DFT results

Formula & Space group & Case & Theory & Remark & Result & measured \\
\hline
Ti3Fe4Si & Im-3m & - & DFT (r2SCAN) & - & shear modulus 140 GPa; Young's modulus 348 GPa & - \\
Rb$_{2}$Ti$_{3}$InBi$_{4}$ & R$\bar{3}$m & - & r²SCAN+rVV10 & - & bulk modulus 30 GPa & - \\
Li$_{2}$CuI$_{3}$ & Cmc2$_{1}$ & - & r²SCAN+rVV10 & - & net moment 0.00 μB per atom & - \\
BaSrPt & F$\bar{4}$3m & - & r²SCAN+rVV10 & - & net moment 0.00 μB per atom & - \\
La$_{2}$O$_{3}$ & P6$_{3}$mc & spin-unpolarized & DFT (r2SCAN) & - & calculated band gap 4.13 eV & La2O3 (P-3m1): band gap 5.5 eV (optical edge) \\
MoZn$_{4}$In$_{7}$Sn$_{4}$Sb$_{15}$I & P1 & - & a learned potential, harmonic, on a structure that the potential relaxed and DFT didn't & - & lowest optical phonon at Γ (negative if imaginary) by a learned potential 30 cm⁻¹; highest phonon at Γ without the LO shift by a learned potential 223 cm⁻¹; lowest phonon among the waves that double the cell (negative if imaginary) by a learned potential 20 cm⁻¹; most imaginary phonon (negative, or 0 if there is none) by a learned potential 0 cm⁻¹; top of the phonon spectrum by a learned potential 224 cm⁻¹; mean phonon frequency by a learned potential 122 cm⁻¹ & - \\
CaY$_{7}$Si$_{8}$Te$_{24}$ & R3 & - & r²SCAN+rVV10 & - & energy of formation -0.85 eV per atom & - \\
BaLa$_{2}$O$_{4}$ & P1 & - & DD-RSH-CAM with r²SCAN's spin-orbit coupling & - & calculated band gap 5.88 eV & - \\
LaScGe & P4/nmm & - & DFT (r2SCAN) & - & energy of formation -0.82 eV per atom & - \\
(3 3 1)-oriented LiHfAl$_{2}$ surface & Fm$\bar{3}$m & - & DFT (PBEsol) & - & surface energy 1.37 J/m² & - \\
Ag2InTe3 & Imm2 & - & DFT (r2SCAN) & - & volume 32.9 Å³ per atom & - \\
Tl3Ru4O14 & C2 & - & DFT (r2SCAN) & - & density 7.82 g/cm³; energy above competing phases 7 meV/atom; cohesive energy 4.37 eV/atom; states at Fermi level 0.19 per eV per atom & - \\
MnP-type NiSi & Pnma & - & DFT (r2SCAN) & - & energy of formation -0.47 eV per atom & formation enthalpy -86.1 kJ/mol (298 K) \\
NaAlC & P4/nmm & - & DFT (r2SCAN) & - & energy of formation 0.06 eV per atom & - \\
CsSc16Te20 & P2/m & - & r²SCAN+rVV10 & - & energy of formation -1.43 eV per atom & - \\
Rh$_{2}$Ge$_{3}$Te$_{3}$ & Pca2$_{1}$ & - & r²SCAN+rVV10 & - & energy of formation -0.37 eV per atom & - \\
KGdSiO$_{4}$ & Pnma & - & DFT (r2SCAN) & the magnetic order is undecided & largest atomic moment 6.85 μB; magnetisation 0.78 T; lead of parallel spins over the best other order 0.0 meV per magnetic atom & - \\
ZrGe & Cmcm & - & DFT (r2SCAN) & - & shear modulus 72 GPa; Young's modulus 182 GPa & - \\
Li2NbNi9Zn4Sb2 & I4/mmm & - & DFT (r2SCAN) & - & shear modulus 42 GPa; Young's modulus 111 GPa & - \\
Mg$_{6}$VO$_{8}$ & I4/mmm & - & r²SCAN+U & - & density 3.64 g/cm³; energy above competing phases 25 meV/atom & - \\
Y$_{2}$Zr$_{7}$N$_{10}$ & P$\bar{1}$ & - & DFT (r2SCAN) & - & bulk modulus 215 GPa & - \\
Al$_{5}$Ge & Cmmm & interstitial H atom ($\mathrm{H_{i}}$) & DFT (r2SCAN) & sensitive to the k-mesh & binding energy of one added H atom -0.78 eV & - \\
BaFeSb$_{2}$ & I4/mmm & - & DFT (r2SCAN) & - & largest atomic moment 3.08 μB; magnetisation 0.00 T; size of the spin polarisation at Fermi level 0.00 %; lead of parallel spins over the best other order -296.6 meV per magnetic atom & - \\
(0001)-oriented Hf$_{6}$Hg$_{4}$C$_{5}$ surface & P$\bar{3}$m1 & - & DFT (r2SCAN) & on (0001), next to Hg & barrier to splitting gaseous H2 in r2SCAN 1.54 eV; transition-state energy for splitting H2 in r2SCAN 1.54 eV; energy of H2's fragments side by side in r2SCAN 1.09 eV & - \\